We ran DFT (PBEsol) on Co₁₂Cu₃Pd [P6̄m2] and found that its near-Fermi-level density of states (DOS, window half-width ≈ 0.4 eV) is 0.972 states/eV per atom, its degree of spin polarisation around EF is -52.22 % and its largest atomic spin magnetic moment is 1.562 μB.
When CoPd₂PtTe₆ [R3̄] (at 1 GPa) is calculated with DFT (r2SCAN), the near-Fermi-level density of states (DOS, window half-width ≈ 0.2 eV) is 0.460 states/eV per atom.
We ran DD-r2SCANH on C₁₂H₁₄Cl₂P₂O₈ [P1̄] and found that its computed direct gap Eg,dir is 5.888 eV.
We ran SevenNet-0 (machine-learned potential) on ScPtAuCu [Pmmm] (+2.25% biaxial strain in the (001) plane, other dimensions held) and found that its energy difference ΔE with respect to the unstrained lattice is 15.27 meV/atom and its half-trace of the in-plane stress tensor (compression negative) is 6.312 GPa.
We ran rev-vdW-DF2 on manganese selenide (MnSe) [P3̄m1] (remark: not the ground state) and found that its bulk elastic modulus is 33 GPa.
We ran DFT (PBEsol) on Mg5ZnS2Te4 [Cm] and found that its directionally averaged hole effective mass (harmonic mean) is 0.414 m₀.
We ran r2SCAN+D3(BJ) on 2H-tantalum disulfide (+1.2% uniaxial strain along [1-100]) and found that its near-Fermi-level density of states (DOS, window half-width ≈ 0.2 eV) is 0.768 states/eV per atom, its energy difference ΔE with respect to the unstrained lattice is 1.697 meV/atom and its applied uniaxial stress (σ > 0 for tension) is 2.229 GPa.
When C₁₈H₁₂F₄ [P1̄] (+2% uniaxial strain along [010]) is calculated with r2SCAN+D3(BJ), the cell volume per atom is 9.9 Å³/atom. Experiment gives unstrained C18H12F4 (P-1) a volume of 10.41 Å³/atom (183 K, diffraction).
We ran hybrid DFT (HSE06) on Hf₃Ga₃Al₂ [Pmmm] (on the lattice of Ti3Ga3Al2) and found that its near-Fermi-level density of states (DOS, window half-width ≈ 0.2 eV) is 0.306 states/eV per atom, its VRH shear modulus G is 111.8 GPa, its modulus of elasticity (Hill average) is 279.4 GPa, its Poisson's ratio from the Hill-averaged bulk and shear moduli is 0.250, its polycrystalline longitudinal elastic wave velocity vl is 5.617 km/s and its polycrystalline shear wave velocity is 3.244 km/s.
When NaLaNiCuAs2 [P-6m2] (+1.6% biaxial strain in the (0001) plane) is calculated with r2SCAN+SOC, the computed band gap is 0.00 eV.
When cubic strontium stannate (-1.5% biaxial strain in the (111) plane) is calculated with AM05 (remark: doubtful), the directionally averaged hole effective mass (harmonic mean) is 1.000 m₀.
When Ba₂MgAgAl₄ [C2/m] (+1.6% uniaxial strain along [010], other dimensions held) is calculated with DFT (r2SCAN), the mean nearest-neighbour distance is 2.926 Å.